compound  space group  system  lab value  theory  remark  result
ordered Mg0.5Zn0.5O  R-3m, no. 166  -  -  DFT (PBE)  -  bulk elastic modulus 158 GPa
beta-germanium nitride  -  -  -  DFT (PBE)  -  calculated direct gap E_g,dir 2.197 eV
ordered In0.5Al1.5O3  R3, no. 146  +1.5% biaxial strain in the (10-10) plane, other dimensions held  -  DFT (PBEsol)  doubtful  direction-averaged hole mass m_h (harmonic mean) 2.173 m₀
copper indium oxide  P4mm, no. 99  on the lattice of CuGaO2  -  PBE+D3(BJ)  -  avg. NN distance r_NN 2.060 Å; average In-site bond length (4 nearest neighbors) 2.308 Å
AsNb4P5Ta2  Cm, no. 8  -1% uniaxial strain along [001]  -  DFT (PBE)  -  distance from P to its farthest first-shell neighbor 2.563 Å; mean transverse strain ε_trans 0.367 %
IrNiSi  Pnma, no. 62  -  -  DFT (PBE)  -  mean atomic volume 12 Å^3/atom
2H-copper gallium oxide  -  -  -  DFT (PBE)  -  arithmetic mean of the Voigt and Reuss shear moduli 58.79 GPa; E_Hill 155.9 GPa; single-crystal elastic constant C11 220.8 GPa; single-crystal elastic constant C12 79.44 GPa; single-crystal elastic constant C13 92.52 GPa
Fe3Ni2  P4/mmm, no. 123  -  -  DFT (PBE)  -  a 2.500 Å; lattice constant c 18.25 Å; density 8.294 g cm⁻³; avg. NN distance r_NN 2.500 Å; d_min(Ni–first shell) 2.500 Å; distance from Ni to its farthest first-shell neighbor 2.522 Å
N2OTiZr  Cc, no. 9  -  -  DFT (PBE)  -  m_e* 1.33 m₀
AsLaP2  C2/m, no. 12  -3% biaxial strain in the (010) plane  -  DFT (PBEsol)  -  calculated band-gap energy 0.0 eV
cubic perovskite BaRuO3  Pm-3m  -  saturation moment per atom 0.16 μB (3C cubic perovskite)  DFT-LDA  -  magnetic moment 0.3 Bohr magnetons per atom
FeLaO6SrTi  F-43m, no. 216  on the lattice of BaLaFeTiO6  -  DFT (PBEsol)  -  magnetic moment 0.1 Bohr magnetons per atom
lithium rubidium sulfate  P63, no. 173  -  RbLiSO4 (P21/c): volume 15.01 Å³/atom (diffraction)  PBEsol+D3  -  mean atomic volume 15 Å^3/atom
ferroelectric cesium dihydrogen phosphate  -  -2.4% biaxial strain in the (001) plane, other dimensions held  -  DFT (PBEsol)  -  avg. NN distance r_NN 1.442 Å; d_min(P–first shell) 1.514 Å; distance from P to its farthest first-shell neighbor 1.566 Å
PtRh  R-3m, no. 166  -  -  DFT (PBEsol)  -  density of states within about 0.2 eV of the Fermi energy 1.682 states/eV per atom; mean Fermi velocity ⟨v_F⟩ 4.350 10⁵ m/s
GaPRu2  P21, no. 4  -3% uniaxial strain along [001]  -  DFT (PBEsol)  -  mean atomic volume 13 Å^3/atom
Cd2SSe3Sn2  Pm, no. 6  at 2 GPa  -  DFT-LDA  doubtful  mean atomic volume 23 Å^3/atom
tungsten trisulfide  P4/nmm, no. 129  -  -  PET-OMAD-S (machine-learned potential)  doubtful: it relaxed to a cell whose proportions differ from the given one's by over 8%  mean atomic volume 28 Å^3/atom
Fe3NiB2  Fmm2  +2.25% shear strain between [001] and [100]  -  PET-OMat-S (machine-learned potential)  -  strain energy 1.634 meV per atom; shear stress σ_s 2.639 GPa
Li9NP2  R-3m, no. 166  +1.5% biaxial strain in the (10-10) plane  -  DFT (PBEsol)  doubtful  m_e* 0.38 m₀
Sr2Fe2O5  P4/mmm  no spin  -  r2SCAN meta-GGA  doubtful: it includes the strain energy of another functional's geometry  relative energy vs. the run started from ferromagnetic order 1856 meV per Fe atom
ordered Ga0.5Al0.5Sb  P3m1, no. 156  -  -  WC  -  m_e* 0.04 m₀
NaCl-type yttrium arsenide  -  -  volume 24.21 Å³/atom (diffraction)  r2SCAN meta-GGA  -  mean atomic volume 25 Å^3/atom
Sn2GeTe3  P-3m1  +2.4% uniaxial strain along [1-100], other dimensions held  -  DFT (PBE)  -  calculated direct gap E_g,dir 0.217 eV